| Crystal | Space group | Case | Method | Remark | Result | experiment |
|---|---|---|---|---|---|---|
| LiFeF₆ | P312, no. 149 | on the lattice of LiRuF6 | r2SCAN meta-GGA | without LO-TO splitting | highest optical phonon frequency at Γ 675 cm-1 | - |
| MgLu₂Zn | P4/mmm, no. 123 | on the lattice of MgLa2Zn | r2SCAN meta-GGA | - | ρλ figure of merit for basal-plane transport 14.42 10⁻¹⁶ Ω m²; c-axis resistivity–mean free path product 17.06 10⁻¹⁶ Ω m² | - |
| B1-MoN | Fm-3m | - | SCAN+rVV10 | - | volume 10.0 Å³ per atom | MoN (P63mc): volume 10.01 Å³/atom (diffraction) |
| SrCaSn₂Te₄ | P2/m, no. 10 | - | r2SCAN meta-GGA | - | mean electronic dielectric constant ε∞ 10.40; n_avg (long-wavelength limit, mean over directions) 3.225 | - |
| Au₂Pd₂In | C2/m, no. 12 | on the lattice of Au2Cu2In | GGA-PBEsol | - | resistivity ρ at 300 K 3.6 μΩ-cm | - |
| LiCuS | P6₃/mmc, no. 194 | - | WC | - | computed energy gap 1.12 eV | LiCuS (phase not stated): optical gap 2.5 eV (forbidden direct transition assumed, sputtered film, optical transmission and reflection) |
| Y₄GaN₅ | Immm, no. 71 | - | SevenNet-0 (machine-learned potential) | - | lowest ω_opt(Γ) (< 0 if imaginary) -190.9 cm-1 | - |
| Nb₃Mo | Cmcm, no. 63 | - | GGA-PBEsol | - | bulk modulus B0 206 GPa | Nb0.75Mo0.25 (alloy, Im-3m): bulk modulus 188.8 GPa (298 K, ultrasonic pulse superposition) |
| CaHgO₂ | P6₃/mmc, no. 194 | - | GGA-PBEsol | without LO-TO splitting | highest optical phonon frequency at Γ 728 cm-1 | - |
| MgCdO2 | R-3m | - | GGA-PBEsol | - | lowest ω_opt(Γ) (< 0 if imaginary) 156.8 cm-1; mean κ_lat (T = 300 K) 7.765 W m-1 K-1; 300 K lattice thermal conductivity (LTC) transverse to the c axis 8.107 W m-1 K-1; κL along the c axis at room temperature 7.079 W m-1 K-1; lattice thermal conductivity (κxx + κyy + κzz)/3 at room temperature with one isotope per element 7.963 W m-1 K-1 | - |
| Ti₂V₃C₄ | C2/m, no. 12 | at 4 GPa | HSE06 hybrid DFT | - | computed energy gap 0.00 eV | - |
| InGa₃AsP₃ | R3m, no. 160 | - | GGA-PBEsol | - | computed energy gap 0.77 eV | - |
| SiGe₄C | I4̄m2, no. 119 | at 3 GPa | HISS | without LO-TO splitting | highest optical phonon frequency at Γ 611 cm-1 | - |
| Zr₃Au | P4/mmm, no. 123 | - | GGA-PBEsol | - | bulk modulus B0 120 GPa | - |
| Be2Zn2Te3Se | Pm | - | GGA-PBEsol | - | polycrystalline P-wave velocity 4.311 km/s; polycrystalline transverse sound velocity 2.432 km/s; Debye temperature from elastic constants 281.5 K | - |
| ZnTl₂Cl₂ | I4/mmm, no. 139 | - | r2SCAN meta-GGA | without LO-TO splitting | highest optical phonon frequency at Γ 142 cm-1 | - |
| Hg₄Br₅ClI₂ | Fmm2, no. 42 | - | r2SCAN+D3(BJ) | - | heat of formation -0.68 eV/atom | - |
| InGa₃P₄ | Amm2, no. 38 | - | r2SCAN meta-GGA | - | volume 21.6 Å³ per atom | - |
| Ag₂Al₂SeS₃ | C2, no. 5 | - | GGA-PBEsol | - | hole effective mass mh* harmonically averaged over directions 0.556 m₀; G_Hill 19.87 GPa; isotropic Young's modulus in the Voigt–Reuss–Hill (VRH) scheme 54.48 GPa; maximum phonon frequency at Γ (simulation cell) 430.9 cm-1; ν_VRH 0.371; polycrystalline P-wave velocity 4.745 km/s | - |
| CuPdP | F4̄3m, no. 216 | - | HSE12s | - | computed energy gap 0.00 eV | - |
| Ba₃SrO₈ | Immm, no. 71 | - | r2SCAN+D3(BJ) | doubtful: it includes the strain energy of another functional's geometry | E_mix (ref. BaO₂ and SrO₂, both I4/mmm) 14.57 meV/atom | - |
| wolframite-type ScTaO4 | P2/c | -1% uniaxial strain along [100] | GGA-PBEsol | without LO-TO splitting | highest optical phonon frequency at Γ 820 cm-1 | - |
| AuCuAl₂Te₄ | I4̄2m, no. 121 | - | PET-OMAD-S+D3(BJ) (machine-learned potential) | - | G_Hill 13.57 GPa; isotropic Young's modulus in the Voigt–Reuss–Hill (VRH) scheme 37.92 GPa; C11 73.37 GPa; C12 56.64 GPa; C13 54.63 GPa; C33 78.01 GPa | - |
| SrCdSSe | R3m, no. 160 | - | PET-OMat-S+D3(BJ) (machine-learned potential) | without LO-TO splitting | highest optical phonon frequency at Γ 219 cm-1 | - |